Simulation summary

Q: What does DFT (PBEsol) give for MnNd2O4 (No. 139)?
A: The volume is 13.0 Å^3/atom.

Q: What does HSEsol give for CoSc2O (R-3m)?
A: The volume is 13.1 Å^3/atom.

Q: What does rVV10 give for C2Cl2FNS (No. 19) (under biaxial strain of +3.6% in the (001) plane)?
A: The volume is 20.0 Å^3/atom.
As measured, unstrained C2Cl2FNS (P212121) has a volume of 20.56 Å³/atom (193 K, diffraction).

Q: What does DFT (PBEsol) give for Co5GaC2 (Immm)?
A: The volume is 9.3 Å^3/atom.